{"compound": "Ra2Zr6N9 (radium zirconium nitride)", "space_group": "P-1", "system": "(100) face", "method": "r²SCAN", "work function [eV]": 2.60}
{"compound": "CoGe2 (cobalt germanide)", "space_group": "I4/mcm", "system": "(312) face", "method": "r²SCAN", "work function [eV]": 4.58}
{"compound": "Ni5Ge3", "space_group": "C2/c", "system": "(101) surface, no spin", "method": "r²SCAN", "work function [eV]": 4.91}
{"compound": "(100) B1 LaSb surface", "method": "r2SCAN+rVV10", "work function [eV]": 3.91}
{"compound": "(0001) VTaHf3Si3N surface", "space_group": "P-31m", "method": "r²SCAN", "work function [eV]": 3.80}
{"compound": "Y3Ni2RhSb3", "space_group": "Imm2", "system": "(110) surface, no spin", "method": "PBEsol", "work function [eV]": 3.78}
{"compound": "fluorite-type CoSi2", "space_group": "Fm-3m", "system": "(110) surface, no spin", "method": "PBEsol", "work function [eV]": 4.95, "experimental value": "CoSi2 (Fm-3m): work function 4.4 eV (approximate mid-value of reported values)"}
{"compound": "Mo5N3 (molybdenum nitride)", "space_group": "P63/mmc", "system": "(10-12) face", "method": "r²SCAN", "work function [eV]": 4.36}
{"compound": "K4Sc14S21 (potassium scandium sulfide)", "space_group": "C2/m", "system": "(102) face", "method": "r²SCAN", "work function [eV]": 3.32}
{"compound": "CaFe2As2 (calcium iron arsenide)", "space_group": "I4/mmm", "system": "(001) face", "method": "r²SCAN", "work function [eV]": 1.77, "experimental value": "work function 2.7 eV (122-type iron arsenide, (001) face, photoemission spectroscopy)"}
{"compound": "Sr2HgBi intermetallic", "space_group": "P4/mmm", "system": "(311) face", "method": "r2SCAN+rVV10", "work function [eV]": 2.83}
{"compound": "BaCuGa intermetallic", "space_group": "P213", "system": "(110) face", "method": "r²SCAN", "work function [eV]": 2.26}
{"compound": "MoGa2 intermetallic", "space_group": "Fddd", "system": "(311) face", "method": "r²SCAN", "work function [eV]": 4.39}
{"compound": "TaSb2 (tantalum antimonide)", "space_group": "C2/m", "system": "(20-1) face", "method": "r²SCAN", "work function [eV]": 4.83}
{"compound": "(001) perovskite RhSrO3 surface", "space_group": "Pnma", "method": "r²SCAN", "work function [eV]": 5.10}
{"compound": "(001) ordered Co3Ge0.5Si0.5 surface", "space_group": "Pmmn", "method": "r²SCAN", "work function [eV]": 4.84}
{"compound": "Pt2PdSi (platinum palladium silicide)", "space_group": "Pnma", "system": "(111) face", "method": "r²SCAN", "work function [eV]": 5.06}
{"compound": "Hf5Sb3 (hafnium antimonide)", "space_group": "P63/mcm", "system": "(10-10) face", "method": "r²SCAN", "work function [eV]": 4.20}
{"compound": "HfTi2B6 (hafnium titanium boride)", "space_group": "R-3m", "system": "(10-11) face", "method": "r²SCAN", "work function [eV]": 3.59}
{"compound": "OsIr3 intermetallic", "space_group": "P63/mmc", "system": "(10-10) face", "method": "r²SCAN", "work function [eV]": 5.46}
{"compound": "Ag3Al2C", "space_group": "P63/mmc", "system": "(10-10) surface", "method": "r²SCAN", "work function [eV]": 4.17}
{"compound": "Ca2NiSi3 (calcium nickel silicide)", "space_group": "Fddd", "system": "(012) face, no spin", "method": "PBEsol", "work function [eV]": 3.03}
{"compound": "ThZrBi intermetallic", "space_group": "C2/m", "system": "(001) face", "method": "r2SCAN+rVV10", "work function [eV]": 3.36}
{"compound": "(100) Ti2GeSeS4 surface", "space_group": "P21/m", "method": "r²SCAN", "work function [eV]": 5.36}